Computed values

W$_3$MoS$_5$Se$_3$ (Pm, No. 6), under 6 GPa pressure; rev-vdW-DF2; cell volume per atom 17 A^3/atom
wurtzite aluminum phosphide, under 4 GPa pressure; GGA-PBEsol; cell volume per atom 20 A^3/atom
ZnGeN$_2$ (zinc germanium nitride) (R3m, No. 160), under 10 GPa pressure; RPBE; cell volume per atom 12 A^3/atom [lab value: ZnGeN2 (Pna21) at ambient pressure: volume = 11.40 Å³/atom (diffraction)]
InI (indium(I) iodide) (Cmcm, No. 63); PET-OMat-S+D3(BJ) (machine-learned potential); cell volume per atom 36 A^3/atom [lab value: volume = 37.20 Å³/atom (diffraction)]
InB2N2P (P3m1); r²SCAN; cell volume per atom 11 A^3/atom
SnO2 (P42/nmc); revPBE; cell volume per atom 12 A^3/atom [lab value: SnO2 (P42/mnm): volume = 11.92 Å³/atom (diffraction)]
TaZrCN (P3m1, No. 156), uniaxial [1$\bar{1}$00] strain of -2.4%; GGA-PBE; cell volume per atom 12 A^3/atom
ZnSiN$_2$ (zinc silicon nitride) (P2$_1$/c, No. 14), under 5 GPa pressure; GGA-PBEsol; cell volume per atom 11 A^3/atom
Zn$_2$STe (R3m, No. 160); Stillinger-Weber (force field); cell volume per atom 24 A^3/atom
beta-silicon nitride (P6$_3$/m, No. 176), uniaxial [11$\bar{2}$0] strain of +3%; MACE-MPA-0+D3(BJ) (machine-learned potential); cell volume per atom 11 A^3/atom [lab value: unstrained Si3N4 (P63/m): volume = 10.42 Å³/atom (diffraction)]
PtPb$_3$Se$_3$Te (P4/mmm, No. 123); RPBE; cell volume per atom 30 A^3/atom
Ba$_2$YVO$_6$ (Fm$\bar{3}$m, No. 225); PBE+U; cell volume per atom 14 A^3/atom
tetrataenite (NiFe), under biaxial strain of +1.2% in the (001) plane; GGA-PBEsol; cell volume per atom 11 A^3/atom [lab value: unstrained NiFe (P4/mmm): volume = 11.49 Å³/atom (diffraction)]
wurtzite cadmium selenide (P6$_3$mc, No. 186), uniaxial [0001] strain of +1.5%; MACE-MPA-0 (machine-learned potential); cell volume per atom 31 A^3/atom [lab value: unstrained CdSe (P63mc): volume = 28.05 Å³/atom (diffraction)]
bct carbon (I4/mmm, No. 139); GGA-PBEsol; cell volume per atom 6 A^3/atom [lab value: C (Fd-3m): volume = 5.67 Å³/atom (283 K, diffraction)]
PdPb2 (I4/mcm), at 1.5 GPa; r²SCAN; cell volume per atom 23 A^3/atom [lab value: PdPb2 (I4/mcm) at ambient pressure: volume = 22.95 Å³/atom (diffraction)]
Sn$_5$C$_4$Ge (P3m1, No. 156); PET-OMAD-S (machine-learned potential) (remark: doubtful: it relaxed to a cell whose proportions differ from the given one's by over 8%); cell volume per atom 18 A^3/atom
TaWSe$_4$ (P$\bar{3}$m1, No. 164), under biaxial strain of +0.5% in the (0001) plane; r2SCAN+D3(BJ); cell volume per atom 22 A^3/atom
KNaBi$_2$Hf$_4$O$_{12}$ (Pmm2, No. 25), under biaxial strain of -1% in the (100) plane; SevenNet-l3i5 (machine-learned potential); cell volume per atom 14 A^3/atom
CeC$_3$O$_6$H$_3$ (R3m, No. 160), under biaxial strain of +1% in the (0001) plane; GGA-PBEsol; cell volume per atom 10 A^3/atom [lab value: unstrained CeC3O6H3 (R3m): volume = 10.49 Å³/atom (296 K, diffraction)]
RhCu (Cmmm, No. 65), under 12 GPa pressure; r²SCAN; cell volume per atom 12 A^3/atom
Cd$_3$S$_2$Te (P3m1, No. 156), under biaxial strain of -2% in the (0001) plane; GGA-PBE; cell volume per atom 29 A^3/atom
Nb3V3Sn2 (R32), +0.8% biaxial strain in the (0001) plane; MACE-MPA-0 (machine-learned potential); cell volume per atom 18 A^3/atom
4H-zinc sulfide, under biaxial strain of -1.5% in the (0001) plane; GGA-PBE; cell volume per atom 20 A^3/atom [lab value: unstrained ZnS (4-layer polytype, P63mc): volume = 19.81 Å³/atom (diffraction)]